intermetallic ZrPt6Cu in P4/mmm; PET-MAD-S 1.6 (machine-learned potential); C44: 95.36 GPa; polycrystalline Poisson's ratio ν (Hill average): 0.323; longitudinal sound velocity v_l (polycrystalline): 4.011 km s⁻¹; transverse wave speed c_T in a polycrystalline solid: 2.051 km s⁻¹; Debye temperature derived from elastic moduli: 275.1 K
scandium hafnium oxide (Sc5Hf3O8) in R-3m; SevenNet-l3i5 (machine-learned potential); C44: 64.37 GPa; polycrystalline Poisson's ratio ν (Hill average): 0.370; longitudinal sound velocity v_l (polycrystalline): 5.302 km s⁻¹; transverse wave speed c_T in a polycrystalline solid: 2.409 km s⁻¹; Debye temperature derived from elastic moduli: 358.7 K
hafnium titanium tungsten carbide (HfTi3WC5) in R3m; PET-OMat-S (machine-learned potential); C44: 191.9 GPa; polycrystalline Poisson's ratio ν (Hill average): 0.223; longitudinal sound velocity v_l (polycrystalline): 7.567 km s⁻¹; transverse wave speed c_T in a polycrystalline solid: 4.518 km s⁻¹; Debye temperature derived from elastic moduli: 675.7 K
IrCoIn2 in P4/mmm; MACE-MPA-0 (machine-learned potential); C44: 81.78 GPa; polycrystalline Poisson's ratio ν (Hill average): 0.344; longitudinal sound velocity v_l (polycrystalline): 4.166 km s⁻¹; transverse wave speed c_T in a polycrystalline solid: 2.033 km s⁻¹; Debye temperature derived from elastic moduli: 268.8 K
intermetallic FePb4 in P4/mcc, constrained to the FeSn4 lattice; PET-OMat-S (machine-learned potential) (remark: doubtful: it relaxed to a cell whose proportions differ from the given one's by over 8%); C44: 26.40 GPa; polycrystalline Poisson's ratio ν (Hill average): 0.348; longitudinal sound velocity v_l (polycrystalline): 3.014 km s⁻¹; transverse wave speed c_T in a polycrystalline solid: 1.454 km s⁻¹; Debye temperature derived from elastic moduli: 169.4 K
niobium silicide (Nb8Si) in I4/mmm; MACE-MPA-0 (machine-learned potential) (remark: doubtful: the cell is unstable against strain in DFT); C44: 32.71 GPa; polycrystalline Poisson's ratio ν (Hill average): 0.416; longitudinal sound velocity v_l (polycrystalline): 5.221 km s⁻¹; transverse wave speed c_T in a polycrystalline solid: 1.978 km s⁻¹; Debye temperature derived from elastic moduli: 257.1 K
intermetallic WTi5Al2 in P-4m2; PET-OMat-S (machine-learned potential); C44: 28.52 GPa; polycrystalline Poisson's ratio ν (Hill average): 0.346; longitudinal sound velocity v_l (polycrystalline): 5.491 km s⁻¹; transverse wave speed c_T in a polycrystalline solid: 2.667 km s⁻¹; Debye temperature derived from elastic moduli: 351.4 K
intermetallic Ti3NbRu3Co in P4mm; CHGNet 0.3.0 (machine-learned potential); C44: 4.21 GPa; polycrystalline Poisson's ratio ν (Hill average): 0.470; longitudinal sound velocity v_l (polycrystalline): 4.839 km s⁻¹; transverse wave speed c_T in a polycrystalline solid: 1.145 km s⁻¹; Debye temperature derived from elastic moduli: 158.9 K
ScPtCuSn in F-43m; r²SCAN; C44: 65.84 GPa; polycrystalline Poisson's ratio ν (Hill average): 0.403
RuN3O3Br in P63mc; PET-MAD-S 1.6+D3(BJ) (machine-learned potential); C44: 4.77 GPa; polycrystalline Poisson's ratio ν (Hill average): 0.227
zinc sulphide in P42/mnm; PET-OMat-S (machine-learned potential); C44: 25.00 GPa; polycrystalline Poisson's ratio ν (Hill average): 0.308; longitudinal sound velocity v_l (polycrystalline): 5.170 km s⁻¹; transverse wave speed c_T in a polycrystalline solid: 2.721 km s⁻¹; Debye temperature derived from elastic moduli: 327.0 K [measured: ZnS (F-43m): Poisson's ratio = 0.32 (295 K, Voigt-Reuss-Hill average of measured elastic constants), transverse speed of sound = 2.78 km/s (from the shear modulus and density); ZnS (sphalerite, F-43m): longitudinal speed of sound = 5.38 km/s (isotropic polycrystal average); ZnS (zincblende, F-43m): Debye temperature = 315 K]
GdCuAl4Ge2 in R-3m; PET-OMat-S (machine-learned potential); C44: 42.91 GPa; polycrystalline Poisson's ratio ν (Hill average): 0.248; longitudinal sound velocity v_l (polycrystalline): 5.028 km s⁻¹; transverse wave speed c_T in a polycrystalline solid: 2.912 km s⁻¹; Debye temperature derived from elastic moduli: 358.8 K
barium gadolinium selenide (BaGd2Se3) in P-3m1; PET-OMat-S (machine-learned potential) (remark: not the ground state); C44: 45.78 GPa; polycrystalline Poisson's ratio ν (Hill average): 0.265; longitudinal sound velocity v_l (polycrystalline): 3.693 km s⁻¹; transverse wave speed c_T in a polycrystalline solid: 2.089 km s⁻¹; Debye temperature derived from elastic moduli: 226.8 K
intermetallic Ta2MnNi in P4/mmm; PET-OMat-S (machine-learned potential); C44: 58.23 GPa; polycrystalline Poisson's ratio ν (Hill average): 0.381; longitudinal sound velocity v_l (polycrystalline): 4.633 km s⁻¹; transverse wave speed c_T in a polycrystalline solid: 2.029 km s⁻¹; Debye temperature derived from elastic moduli: 280.0 K
intermetallic ZrCrIr6 in P4/mmm; MACE-MPA-0 (machine-learned potential); C44: 220.1 GPa; polycrystalline Poisson's ratio ν (Hill average): 0.254; longitudinal sound velocity v_l (polycrystalline): 5.425 km s⁻¹; transverse wave speed c_T in a polycrystalline solid: 3.115 km s⁻¹; Debye temperature derived from elastic moduli: 417.3 K
L12 NbIr3; HSE; C44: 286.7 GPa; polycrystalline Poisson's ratio ν (Hill average): 0.223; longitudinal sound velocity v_l (polycrystalline): 5.978 km s⁻¹; transverse wave speed c_T in a polycrystalline solid: 3.571 km s⁻¹; Debye temperature derived from elastic moduli: 481.4 K
wurtzite mercuric telluride in P63mc, constrained to the CdTe lattice; Stillinger-Weber (force field); C44: 13.00 GPa; polycrystalline Poisson's ratio ν (Hill average): 0.343; longitudinal sound velocity v_l (polycrystalline): 2.745 km s⁻¹; transverse wave speed c_T in a polycrystalline solid: 1.341 km s⁻¹; Debye temperature derived from elastic moduli: 138.4 K [measured: unstrained HgTe (F-43m): Poisson's ratio = 0.35 (290 K, Hill average from single-crystal stiffnesses), longitudinal speed of sound = 2.76 km/s (298 K), Debye temperature = 141 K (from elastic constants, from ultrasonic elastic constants)]
In5AlP3Sb3 in P3m1; SevenNet-0 (machine-learned potential); C44: 10.99 GPa; polycrystalline Poisson's ratio ν (Hill average): 0.353; empirically predicted hardness H_V: 2.073 GPa; longitudinal sound velocity v_l (polycrystalline): 3.532 km s⁻¹; transverse wave speed c_T in a polycrystalline solid: 1.686 km s⁻¹; Debye temperature derived from elastic moduli: 181.0 K
Gd2CoAl4Pb2 in I4/mmm; MACE-MPA-0 (machine-learned potential); C44: 33.26 GPa; polycrystalline Poisson's ratio ν (Hill average): 0.250; longitudinal sound velocity v_l (polycrystalline): 4.207 km s⁻¹; transverse wave speed c_T in a polycrystalline solid: 2.428 km s⁻¹; Debye temperature derived from elastic moduli: 289.3 K
Ti2CoAl3 in P63/mmc; EAM (force field) (remark: doubtful: it relaxed to a cell whose proportions differ from the given one's by over 8%); C44: 23.40 GPa; polycrystalline Poisson's ratio ν (Hill average): 0.376; longitudinal sound velocity v_l (polycrystalline): 5.569 km s⁻¹; transverse wave speed c_T in a polycrystalline solid: 2.481 km s⁻¹; Debye temperature derived from elastic moduli: 331.1 K
Fe6SnSi in R-3m; SevenNet-l3i5 (machine-learned potential); C44: 35.60 GPa; polycrystalline Poisson's ratio ν (Hill average): 0.374; longitudinal sound velocity v_l (polycrystalline): 5.186 km s⁻¹; transverse wave speed c_T in a polycrystalline solid: 2.324 km s⁻¹; Debye temperature derived from elastic moduli: 336.7 K
intermetallic ScPtCuAl in F-43m; HSE; C44: 49.48 GPa; polycrystalline Poisson's ratio ν (Hill average): 0.371; longitudinal sound velocity v_l (polycrystalline): 4.648 km s⁻¹; transverse wave speed c_T in a polycrystalline solid: 2.104 km s⁻¹; Debye temperature derived from elastic moduli: 283.2 K
intermetallic MgMnZn in P4/nmm; PET-OMat-S (machine-learned potential) (remark: doubtful: it relaxed to a cell whose proportions differ from the given one's by over 8%); C44: 45.49 GPa; polycrystalline Poisson's ratio ν (Hill average): 0.278; longitudinal sound velocity v_l (polycrystalline): 4.413 km s⁻¹; transverse wave speed c_T in a polycrystalline solid: 2.449 km s⁻¹; Debye temperature derived from elastic moduli: 322.2 K
yttrium ruthenium zinc germanide (Y3RuZn3Ge2) in P-62m; PET-MAD-S 1.6 (machine-learned potential); C44: 69.59 GPa; polycrystalline Poisson's ratio ν (Hill average): 0.230; longitudinal sound velocity v_l (polycrystalline): 4.716 km s⁻¹; transverse wave speed c_T in a polycrystalline solid: 2.792 km s⁻¹; Debye temperature derived from elastic moduli: 342.5 K
intermetallic TiCuPd in P6/mmm; PET-OMAD-S (machine-learned potential); C44: 13.13 GPa; polycrystalline Poisson's ratio ν (Hill average): 0.402; longitudinal sound velocity v_l (polycrystalline): 4.807 km s⁻¹; transverse wave speed c_T in a polycrystalline solid: 1.943 km s⁻¹; Debye temperature derived from elastic moduli: 271.4 K
zirconium chromium aluminum nitride (Zr4CrAlN2) in P-6m2; MACE-MPA-0 (machine-learned potential); C44: 46.68 GPa; polycrystalline Poisson's ratio ν (Hill average): 0.245; longitudinal sound velocity v_l (polycrystalline): 5.343 km s⁻¹; transverse wave speed c_T in a polycrystalline solid: 3.107 km s⁻¹; Debye temperature derived from elastic moduli: 405.0 K
intermetallic Pd6AuAg in P4/mmm, constrained to the Pd6AuCu lattice; PET-MAD-S 1.6 (machine-learned potential); C44: 77.93 GPa; polycrystalline Poisson's ratio ν (Hill average): 0.377; longitudinal sound velocity v_l (polycrystalline): 4.399 km s⁻¹; transverse wave speed c_T in a polycrystalline solid: 1.956 km s⁻¹; Debye temperature derived from elastic moduli: 267.1 K
CaYSeS in P4mm; SevenNet-0 (machine-learned potential); C44: 21.53 GPa; polycrystalline Poisson's ratio ν (Hill average): 0.296; longitudinal sound velocity v_l (polycrystalline): 5.040 km s⁻¹; transverse wave speed c_T in a polycrystalline solid: 2.712 km s⁻¹; Debye temperature derived from elastic moduli: 314.5 K
Ti6NO in R-3; SevenNet-l3i5 (machine-learned potential); C44: 53.54 GPa; polycrystalline Poisson's ratio ν (Hill average): 0.305; longitudinal sound velocity v_l (polycrystalline): 6.045 km s⁻¹; transverse wave speed c_T in a polycrystalline solid: 3.200 km s⁻¹; Debye temperature derived from elastic moduli: 441.2 K
intermetallic Sc3Sn in Pm-3m; WC; C44: 44.27 GPa; polycrystalline Poisson's ratio ν (Hill average): 0.295; longitudinal sound velocity v_l (polycrystalline): 4.907 km s⁻¹; transverse wave speed c_T in a polycrystalline solid: 2.647 km s⁻¹; Debye temperature derived from elastic moduli: 313.3 K
barium lead oxide (BaPbO2) in P4/mmm; MACE-MPA-0 (machine-learned potential); C44: 33.53 GPa; polycrystalline Poisson's ratio ν (Hill average): 0.305; longitudinal sound velocity v_l (polycrystalline): 3.982 km s⁻¹; transverse wave speed c_T in a polycrystalline solid: 2.108 km s⁻¹; Debye temperature derived from elastic moduli: 258.2 K
Ac2SeH4 in R-3m, on the lattice of Ac2SH4; SevenNet-0 (machine-learned potential); C44: 15.52 GPa; polycrystalline Poisson's ratio ν (Hill average): 0.394; longitudinal sound velocity v_l (polycrystalline): 3.655 km s⁻¹; transverse wave speed c_T in a polycrystalline solid: 1.531 km s⁻¹; Debye temperature derived from elastic moduli: 201.0 K